Calculated properties

Task: estimate the r2SCAN result for Er2Ni2I (space group P63/mmc).
Answer: V/N 22.5 Å3/atom

Q: What does optB86b-vdW give for NbSeS2 (space group P21/m)?
A: The V/N is 19.1 Å3/atom.

Task: estimate the PBE result for TlRh3B (space group Pm-3m).
Answer: V/N 14.5 Å3/atom

Q: What does r2SCAN give for DyFe2Si2 (space group I4/mmm)?
A: The V/N is 15.5 Å3/atom.

Task: estimate the r2SCAN+rVV10 result for Ni3Th3Sb4 (space group I-43d).
Answer: V/N 22.0 Å3/atom

Task: estimate the rev-vdW-DF2 result for TiCaCl6 (space group P312).
Answer: V/N 26.9 Å3/atom

Task: estimate the HSE06+D3 result for CsNaMg(CO3)2 (space group R-3).
Answer: V/N 12.9 Å3/atom

Q: What does r2SCAN give for NaSi2N3 (space group Cmc21)?
A: The V/N is 10.5 Å3/atom.
As measured, it has a volume of 10.59 Å³/atom (293 K, diffraction).

Task: estimate the PBE result for Ni3Si (space group Pm-3m).
Answer: V/N 10.8 Å3/atom

Q: What does r2SCAN give for Cd2Ni7B7 (space group Pmmn)?
A: The V/N is 9.5 Å3/atom.

Q: What does r2SCAN+rVV10 give for BiPb4Th (space group Cmcm)?
A: The V/N is 30.8 Å3/atom.

Task: estimate the r2SCAN result for Rh2Ti2Ba (space group I4/mmm).
Answer: V/N 22.1 Å3/atom

Q: What does PBE give for InHgPt2 (space group I4/mmm)?
A: The V/N is 18.0 Å3/atom.

Task: estimate the r2SCAN result for Ir3Ni2Y (space group P6/mmm).
Answer: V/N 15.6 Å3/atom

Task: estimate the r2SCAN+rVV10 result for HgRuHf4 (space group P4/mmm).
Answer: V/N 19.7 Å3/atom

Task: estimate the r2SCAN result for WP2 (space group C2/m).
Answer: V/N 14.7 Å3/atom
Measurements on it find a volume of 14.60 Å³/atom (diffraction).